{"formula": "Au₃AlGa₂O₆", "sg": "C2/m, no. 12", "case": "on the lattice of Ag3AlGa2O6", "xc": "HISS", "calculated minimum direct band gap [eV]": 2.372}
{"formula": "L10 iron platinum", "case": "+1% uniaxial strain along [100]", "xc": "r2SCAN", "calculated Eg [eV]": 0.00}
{"formula": "hexagonal hafnium diboride", "case": "-1% uniaxial strain along [1-100]", "xc": "HSE06", "average volume per atom [Å^3/atom]": 9.8, "lab value": "unstrained HfB2 (P6/mmm): volume = 9.90 Å³/atom (diffraction)"}
{"formula": "TiMoS₃Se", "sg": "P3m1, no. 156", "xc": "LDA", "calculated Eg [eV]": 0.00}
{"formula": "SrMg₃Cu₂", "sg": "P6/mmm, no. 191", "xc": "TPSS", "remark": "doubtful: it includes the strain energy of another functional's geometry", "formation enthalpy [eV atom⁻¹]": 0.00}
{"formula": "Co₂Cu₂Al", "sg": "I4/mmm, no. 139", "xc": "PET-OMat-S (machine-learned potential)", "elastic stiffness c44 [GPa]": 127.1, "Poisson's ratio νH in the Hill approximation": 0.345, "longitudinal sound speed in the polycrystalline material [km s⁻¹]": 5.439, "transverse elastic wave velocity in the polycrystal [km s⁻¹]": 2.643, "elastic Debye temperature θD [K]": 391.1}
{"formula": "GaAl₃PSb₃", "sg": "Pm, no. 6", "case": "on the lattice of GaAl3PAs3", "xc": "r2SCAN", "remark": "doubtful: two programs disagree under PBEsol", "⟨dNN⟩ [Å]": 2.376, "average Sb-site bond length (4 nearest neighbors) [Å]": 2.497}
{"formula": "yavapaiite-type BaHfP₂O₈", "xc": "HSE06", "mass per unit volume [g/cc]": 4.636, "⟨dNN⟩ [Å]": 1.678, "unit-cell parameter a [Å]": 8.643, "b lattice parameter [Å]": 5.305, "c-axis length [Å]": 7.910, "interaxial angle β in the conventional cell [deg]": 92.77}
{"formula": "rock salt scandium monoselenide", "case": "+2% biaxial strain in the (001) plane", "xc": "PBEsol", "remark": "without LO-TO splitting", "top zone-centre optical mode [1/cm]": 255}
{"formula": "Ca₃NiAl₃Si₂", "sg": "P6̄2m, no. 189", "xc": "SCAN", "remark": "doubtful", "DOS within ~0.2 eV of EF [states/eV per atom]": 0.443}
{"formula": "silver zinc phosphate", "sg": "I4̄, no. 82", "case": "-0.8% biaxial strain in the (001) plane", "xc": "PBEsol+U", "total (electronic + ionic) dielectric constant": 7.0}
{"formula": "Mg₅Ti₃", "sg": "I4/mmm, no. 139", "xc": "PET-OMAD-S (machine-learned potential)", "remark": "without LO-TO splitting", "top zone-centre optical mode [1/cm]": 297}
{"formula": "Al₆NP₄As", "sg": "P3m1, no. 156", "xc": "PET-OMAD-S (machine-learned potential)", "elastic stiffness c44 [GPa]": 36.05, "Poisson's ratio νH in the Hill approximation": 0.323, "hardness (Vickers, empirical estimate) [GPa]": 5.309, "longitudinal sound speed in the polycrystalline material [km s⁻¹]": 7.027, "transverse elastic wave velocity in the polycrystal [km s⁻¹]": 3.595, "elastic Debye temperature θD [K]": 448.8}
{"formula": "CaSrAu₄", "sg": "C2/m, no. 12", "xc": "PET-OMat-S (machine-learned potential)", "average volume per atom [Å^3/atom]": 24.6}
{"formula": "HfTi₂V₆Mn₃", "sg": "Immm, no. 71", "case": "-1.2% biaxial strain in the (001) plane", "xc": "PBEsol", "remark": "without LO-TO splitting", "top zone-centre optical mode [1/cm]": 308}
{"formula": "La₄O₄TeS", "sg": "Cmmm, no. 65", "xc": "SevenNet-0 (machine-learned potential)", "bulk modulus K [GPa]": 70}
{"formula": "Mo₄VRu", "sg": "P4/mmm, no. 123", "xc": "SevenNet-0 (machine-learned potential)", "bulk modulus K [GPa]": 249}
{"formula": "Nb6MoZn", "sg": "I4/mmm", "xc": "PBEsol", "frequency of the lowest Γ-point optical mode (negative values denote imaginary frequencies) [1/cm]": 103.5, "phonon contribution to the basal-plane electrical resistivity at 300 K [μΩ cm]": 44.05, "phonon-induced electrical resistivity in the c direction at 300 K [μΩ cm]": 58.26, "electron-phonon interaction constant lambda": 1.076, "electron mean free path at 300 K [nm]": 2.059}
{"formula": "Cs₂CdMgI₂Br₄", "sg": "I4/mmm, no. 139", "xc": "HSE06", "electron effective mass m* [m_e]": 0.23}
{"formula": "Ba2SbCl", "sg": "R-3m", "xc": "rSCAN", "average volume per atom [Å^3/atom]": 40.1}
{"formula": "BaSr₃Mg₂As₄", "sg": "Cm, no. 8", "xc": "HSE06", "average volume per atom [Å^3/atom]": 29.9}
{"formula": "ScNi₅", "sg": "F4̄3m, no. 216", "case": "+0.8% biaxial strain in the (111) plane", "xc": "HSE06", "average volume per atom [Å^3/atom]": 12.2, "lab value": "unstrained ScNi5 (P6/mmm): volume = 12.34 Å³/atom (diffraction)"}
{"formula": "Nb₃ReS₈", "sg": "R3m, no. 160", "xc": "HSE06+D3(BJ)", "calculated minimum direct band gap [eV]": 0.517, "directionally averaged hole effective mass (harmonic mean) [m_e]": 0.155}
{"formula": "Mn₄TlAl", "sg": "Cmmm, no. 65", "xc": "r2SCAN", "remark": "doubtful: the reference from which the result counts may be unsound", "formation enthalpy [eV atom⁻¹]": 0.54}